- (30-31)-oriented Ge4 Nd1 Ni6 surface in No. 187, spin polarisation off: LDA surface energy σ 1.8 J m-2
- Th2Zr3Ge4 in Pnma: r²SCAN ρ 8.62 g/cm³, energy relative to competing phases -36 meV atom⁻¹, cohesive energy 5.88 eV/atom, electronic DOS g(E_F) 0.58 per eV per atom
- Au1 Eu1 In2 in No. 63: r²SCAN atomic volume 24 Å³/atom; vs experiment: volume = 24.37 Å³/atom (diffraction)
- Ni7InAs2 in I4/mmm: r²SCAN formation enthalpy -0.2 eV/atom
- F12 Ge5 in No. 14: r²SCAN formation enthalpy -2.3 eV/atom
- (021)-oriented Sc5 Se3 surface in No. 62: r²SCAN surface energy σ 0.8 J m-2
- (001)-oriented Cu6 Pb1 Sn1 surface in No. 25: r²SCAN adsorption energy of the undissociated CO2 molecule with the r²SCAN meta-GGA -0.11 eV
- Al16 Cu15 Li1 S8 Se24 in No. 1: B3LYP theoretical E_gap 2.7 eV
- Zr5Si2Bi2 in Cmce, (100) surface: r²SCAN surface energy σ 0.6 J m-2
- Al2 Sm1 Zn2 in No. 139: r²SCAN formation enthalpy -0.5 eV/atom
- (110)-oriented Be8 Bi1 Cd8 Ge16 P31 surface in No. 1: r²SCAN (remark: may be polar) surface energy σ 0.8 J m-2
- Ba8CdNi7F32 in P1: r²SCAN+U bulk modulus B_0 62 GPa
- MAX-phase V2GaC: revTPSS net magnetic moment μ 0.0 Bohr magnetons per atom
- As2 Cs1 Ni2 in No. 12: r²SCAN shear elastic modulus 23 GPa, Young's modulus E 59 GPa
- BaZn(CN2)2 in Pbca, (100) surface: r²SCAN+rVV10 surface energy σ 0.6 J m-2
- Cu2 S2 Se2 Sn1 Zn1 in No. 5: r²SCAN formation enthalpy -0.5 eV/atom